Simulation summary

| formula | symmetry | system | experiment | method | remark | result |
|---|---|---|---|---|---|---|
| alpha-quartz SiO2 | P3221 | (0001) surface, 9.1 Å film | SiO2 (quartz, P3121): mean surface energy 0.78 J/m² (powder) | rigid-ion Morse (force field) | - | specific surface energy 2.58 J/m2 |
| Ge$_5$Si | Imm2 | (010) face, hydrogen-terminated film, 6.1 Å thick | - | PET-MAD-S 1.6 (machine-learned potential) | - | surface energy referenced to the bulk and molecular H$_2$ 0.437 J/m2 |
| δ-Ni$_2$Al$_3$ | - | (10-10) face, 10.5 Å slab | - | vdW-DF-C09 | doubtful: it includes the strain energy of another functional's geometry | specific surface energy 2.68 J/m2 |
| PtSb | - | (10-10) surface slab, film thickness ~11 Å | - | DFT-PBE | - | workfunction 4.48 eV |
| MoSTe | - | 2D slab | - | DFT-PBEsol | doubtful | E$_{vac}$ − E$_{CBM}$ 3.45 eV |
| CdAs2 | I4122 | - | a = 7.95, c = 4.68 Å (tetragonal) | DFT (r2SCAN) | - | unit-cell parameter a 8.058 Å; c-axis lattice parameter 4.714 Å |
| ordered Ge$_{0.25}$Sn$_{0.375}$Si$_{0.375}$ | R3m | - | - | WC | doubtful: it includes the strain energy of another functional's geometry | formation energy per atom 0.12 eV per atom |
| ordered Zr$_{0.5}$Ti$_{0.5}$O$_2$ | P2$_1$2$_1$2 | (001) face, 11.4 Å slab | - | DFT-PBE | - | E$_{vac}$ − E$_{CBM}$ 2.15 eV |
| w-BN | P63mc | (11-20) surface, 12.8 Å film | BN (hexagonal (layered), P63/mmc): smallest direct gap 6.42 eV (film, 300 K, photocurrent excitation spectroscopy) | HSEsol | - | computed E$_g$ (direct) 5.679 eV |
| wurtzite AlAs | P6$_3$mc | (10-10) face, 10.4 Å slab | AlAs (F-43m): ionisation energy 6 eV | DFT (LDA) | - | VBM depth below vacuum 5.43 eV |
| InBPSb | P3m1 | - | - | PET-OMat-S+D3(BJ) (machine-learned potential) | - | bulk elastic modulus 71 GPa |
| SnSi$_2$CGe$_2$ | P3m1 | Ga-on-Si substitution (next to 4 Ge), 12.5% Ga-doped | - | DFT (r2SCAN) | - | computed E$_{gap}$ (HOMO-LUMO) 0.000 eV |